DFT results

With r²SCAN, we obtain for La4RuGa3 in Pmm2, #25 a saturation magnetisation μ_0M_s of 0.027 T and a spin polarization at the Fermi level of 0.0 %.
With r2SCAN+U, we obtain for pyroxene NaMnGe2O6 a saturation magnetisation μ_0M_s of 0.40 T.
Calculations on Pb2AuNpO8 in C2/m with r²SCAN yield a saturation magnetisation μ_0M_s of 0.073 T and a spin polarization at the Fermi level of 8 %.
Calculations on Yb3H8 in P-31m, #162 with r²SCAN yield a saturation magnetisation μ_0M_s of 0.025 T and a spin polarization at the Fermi level of -12 %.
With r²SCAN, we obtain for Zr3Mn7Fe2 in R-3m, #166 a saturation magnetisation μ_0M_s of 0.61 T and a spin polarization at the Fermi level of -12 %.
With r2SCAN+rVV10, we obtain for CdInPuCl6 in P-31c, #163 a saturation magnetisation μ_0M_s of 0.21 T.
With r2SCAN+U, we obtain for MgMnV4O12 in P1, #1 a saturation magnetisation μ_0M_s of 0.30 T.
With r²SCAN, we obtain for RbLi4Ag3F12 in Im-3, #204 a saturation magnetisation μ_0M_s of 0.10 T and a spin polarization at the Fermi level of 100 %.
Calculations on C12H16FeN2O8 in P-1 with r2SCAN+rVV10 yield a saturation magnetisation μ_0M_s of 0.14 T.
Calculations on Ba2CaF8 in Cm, #8 with r²SCAN yield a saturation magnetisation μ_0M_s of 0.14 T.
Calculations on Ti6In2N in P4/mmm, #123 with r²SCAN yield a saturation magnetisation μ_0M_s of 0.38 T and a spin polarization at the Fermi level of 2 %.
Calculations on CuFeO3 in R-3, #148 with r2SCAN+U yield a saturation magnetisation μ_0M_s of 0.72 T.
Calculations on KZn2PuCl8 in R-3, #148 with r2SCAN+rVV10 yield a saturation magnetisation μ_0M_s of 0.18 T.
With r2SCAN+U+rVV10, we obtain for Rb2KWCl8 in P-1, #2 a saturation magnetisation μ_0M_s of 0.033 T.
Calculations on Mn5Al2SiB2 in P4/mbm, #127 with r²SCAN yield a saturation magnetisation μ_0M_s of 0.94 T and a spin polarization at the Fermi level of -62 %.
With r²SCAN, we obtain for V2MnRh3 in Cmmm, #65 a saturation magnetisation μ_0M_s of 0.18 T and a spin polarization at the Fermi level of -32 %.
Calculations on BaMn3Fe3O11 in Cmcm, #63 with r2SCAN+U yield a saturation magnetisation μ_0M_s of 0.30 T.
Calculations on KSrCrCl6 in P-31c with r2SCAN+U+rVV10 yield a saturation magnetisation μ_0M_s of 0.14 T.
With r2SCAN+U, we obtain for Fr2CeAgBr6 in Fm-3m, #225 a saturation magnetisation μ_0M_s of 0.031 T.
With r²SCAN, we obtain for Co3As in Cmcm, #63 a saturation magnetisation μ_0M_s of 1.13 T and a spin polarization at the Fermi level of -27 %.
Measurements on FeNi2 (alloy, Fm-3m) find a saturation moment per atom of 1.444 μB (2 K, SQUID). Calculations on FeNi2 in I4_1/amd, #141 with r²SCAN yield a saturation magnetisation μ_0M_s of 1.57 T and a spin polarization at the Fermi level of -71 %.
Experiment gives Fe2CuGa (F-43m) a saturation moment per atom of 0.85 μB (polycrystal, 5 K, SQUID magnetometry at 5 T). Calculations on Fe2CuGa in P4/mmm, #123 with r²SCAN yield a saturation magnetisation μ_0M_s of 1.21 T and a spin polarization at the Fermi level of -34 %.
Calculations on Ni2Ta11Se8 in Pnnm, #58 with r²SCAN yield a saturation magnetisation μ_0M_s of 0.028 T and a spin polarization at the Fermi level of -4 %.
With r²SCAN, we obtain for MnNiCuGa in F-43m, #216 a saturation magnetisation μ_0M_s of 0.90 T and a spin polarization at the Fermi level of 2 %.
Calculations on Ba3Cr2O8 in Cc with r2SCAN+U yield a saturation magnetisation μ_0M_s of 0.11 T.
With r2SCAN+U, we obtain for MnRhPuO6 in C2/c, #15 a saturation magnetisation μ_0M_s of 0.68 T.
With r²SCAN, we obtain for Sc2Co3Cu in R-3m, #166 a saturation magnetisation μ_0M_s of 0.47 T and a spin polarization at the Fermi level of 2 %.
Calculations on AmZnSbO in P4/nmm, #129 with r²SCAN yield a saturation magnetisation μ_0M_s of 0.86 T and a spin polarization at the Fermi level of 76 %.
Calculations on Mg3Ni2Ir3B in P-62m, #189 with r²SCAN yield a saturation magnetisation μ_0M_s of 0.14 T and a spin polarization at the Fermi level of -31 %.
With r²SCAN, we obtain for Ba12Pd6Au in Im-3, #204 a saturation magnetisation μ_0M_s of 0.040 T and a spin polarization at the Fermi level of 3 %.
With r²SCAN, we obtain for Ni5GaSi in P4/mmm a saturation magnetisation μ_0M_s of 0.040 T and a spin polarization at the Fermi level of -48 %.
With r²SCAN, we obtain for Y6SiS4 in Cmcm, #63 a saturation magnetisation μ_0M_s of 0.034 T and a spin polarization at the Fermi level of 5 %.